formula  space group  case  functional  result  observed
orthorhombic MgSiN<sub>2</sub>  Pna2<sub>1</sub>  +3% biaxial strain in the (010) plane, other dimensions held  DFT-LDA  m<sub>e</sub>* 0.35 m0  -
Cd<sub>4</sub>S<sub>2</sub>SeTe  Pmm2  -  rev-vdW-DF2  cell volume per atom 24.7 Å³ per atom  -
rock-salt PbTe  Fm-3m  -  GGA-PBEsol  Poisson's ratio (Voigt–Reuss–Hill average) 0.246; longitudinal wave velocity of the polycrystalline aggregate 3.133 km s⁻¹; transverse sound velocity v<sub>t</sub> of the polycrystalline aggregate 1.818 km s⁻¹; Debye temperature derived from elastic moduli 186.9 K  Poisson's ratio = 0.28 (rock salt, ultrasonic sound velocity), longitudinal speed of sound = 2900 m/s (NaCl type), transverse speed of sound = 1610 m/s (300 K, ultrasonic pulse-echo), Debye temperature = 176.9 K (from elastic constants, ultrasonic pulse echo)
RbMnW<sub>2</sub>O<sub>8</sub>  C2/c  -  PBE+U  cell length a 10.24 Å; lattice constant b 5.505 Å; c 16.47 Å; lattice angle β of the conventional cell 93.60 deg  -
PbBr<sub>2</sub>  Cmce  -0.5% biaxial strain in the (001) plane  HSE  calculated lowest direct band-gap energy E<sub>dir</sub> 3.455 eV  unstrained PbBr2 (Pnma): optical gap = 3.97 eV (8 K, polarized reflectance)
InBP2  P3m1  -  PBEsol+D3(BJ)  density of electronic states g(E) within roughly 0.4 eV on either side of the Fermi level 0.379 states/eV per atom  -
ZnGePAs  P3m1  -  PBE+D3  formation energy per atom -0.16 eV/atom  -
Rb  I4<sub>1</sub>/amd  -  SevenNet-l3i5 (machine-learned potential)  cell volume per atom 115.1 Å³ per atom  Rb (Im-3m): volume = 88.37 Å³/atom (77 K, diffraction)